[r2SCAN+D3(BJ)] Bi3AsS2Te4 (space group R3m), on the lattice of Bi3SbS2Te4: calculated bandgap = 0.38 eV
[MS2] C1 Si1 (space group #115), +1% (001) biaxial strain: calculated bandgap = 0.00 eV [experimental value: unstrained C1 Si1 (6H, P63mc): band gap = 3.0 eV (indirect)]
[DD-r2SCANH] Ag1 Ca1 F1 Te1 (space group #129), uniaxial strain ∥ [001]: +1%, transverse dimensions constant: calculated bandgap = 2.51 eV
[rev-vdW-DF2] Se2 Ta1 (space group #166): calculated bandgap = 0.00 eV [experimental value: Se2 Ta1 (phase not stated): band gap = 0 eV (a metal, no gap)]
[HSEsol+SOC] Ir1 O6 Ru2 (space group #164), (0001) biaxial strain, ε∥ = +1.6%, ε⊥ = 0: calculated bandgap = 0.00 eV
[HSE06 hybrid DFT] Cu2 Se1 Te2 Ti1 (space group #36), uniaxial [010] strain of -1.5%: calculated bandgap = 0.00 eV
[GW (G0W0@PBE)] B2 RhIn: calculated bandgap = 0.00 eV
[HSE06@PBE] Mg1 Se2 Zn1 (space group #122): calculated bandgap = 2.96 eV
[HSE06 hybrid DFT] Al5 Mo1 (space group #150): calculated bandgap = 0.00 eV
[HSE06+D3(BJ)] In3 Te4 (space group #166), uniaxial [0001] strain of +1.5%: calculated bandgap = 0.00 eV
[r2SCAN meta-GGA] pseudocubic Si3P4 (space group #215): calculated bandgap = 0.63 eV
[r2SCAN meta-GGA] Ag6 In1 Sn1 (space group #187): calculated bandgap = 0.00 eV
[PBEsol+DMFT] Al2 Fe1 Mn1 Ni2 Ti2 (space group #115): calculated bandgap = 0.00 eV
[r2SCAN meta-GGA] Cr4SbP7 (space group P1): calculated bandgap = 0.00 eV
[TASK] Cd2 Ge1 Se4 (space group #40): calculated bandgap = 0.15 eV
[DFT (PBEsol)] Au2 Bi1 Ni6 Sb1 Sn4 (space group #1): calculated bandgap = 0.00 eV
[HSE06+D3(BJ)] h-GaTe, at a pressure of 8 GPa (remark: doubtful): calculated bandgap = 0.23 eV [experimental value: GaTe (P63/mmc): smallest direct gap = 1.45 eV (film, optical transmission)]
[mTASK] Ta (space group #223): calculated bandgap = 0.00 eV [experimental value: Ta (Im-3m): band gap = 0 eV (a metal, no gap)]
[MS-B86bl] Ni3 Pb4 Pt2 (space group #156), -1.5% (0001) biaxial strain: calculated bandgap = 0.00 eV
[HSE06 hybrid DFT] Al2 C3 Ti5 (space group #166), (11-20) biaxial strain, ε∥ = +2%, ε⊥ = 0: calculated bandgap = 0.00 eV
[HSE06 hybrid DFT] Al1 Fe1 H6 Na1 (space group #149), (0001) biaxial strain, ε∥ = +1.5%, ε⊥ = 0: calculated bandgap = 3.48 eV
[PBE0] N12 P6 S1 Zn4 (space group #217): calculated bandgap = 6.56 eV
[DFT-LDA] In4 S1 Se1 Te2 (space group #160): calculated bandgap = 0.00 eV
[r2SCAN meta-GGA] Ca3Sc2O6 (space group I4/mmm), on the lattice of Ca3Ga2O6: calculated bandgap = 3.41 eV
[M06] As1 Au2 Cs4 P1 (space group #38): calculated bandgap = 2.08 eV
[BEEF-vdW] TiCo (space group Pm-3m): calculated bandgap = 0.00 eV [experimental value: band gap = 0 eV (a metal, no gap)]
[B3LYP] Ag1 Cu1 Ge1 Hg1 Te4 (space group #82), uniaxial [110] strain of +1.6%: calculated bandgap = 0.42 eV
[HSE06 hybrid DFT] Ca2 F2 Te1 (space group #164), (11-20) biaxial strain, ε∥ = -1.5%, ε⊥ = 0: calculated bandgap = 2.44 eV
[HSE06+D3] IF3 (space group P-1): calculated bandgap = 3.25 eV
[HSE12s] Hf7 N4 Ta1 (space group #156), constrained to the TaNb7N4 lattice: calculated bandgap = 0.00 eV
[r2SCAN meta-GGA] vacancy-ordered double perovskite Rb2SeBr6, uniaxial [111] strain of +2.4%: calculated bandgap = 1.97 eV
[r2SCAN0] S8 Ti3 Zr1 (space group #166): calculated bandgap = 1.64 eV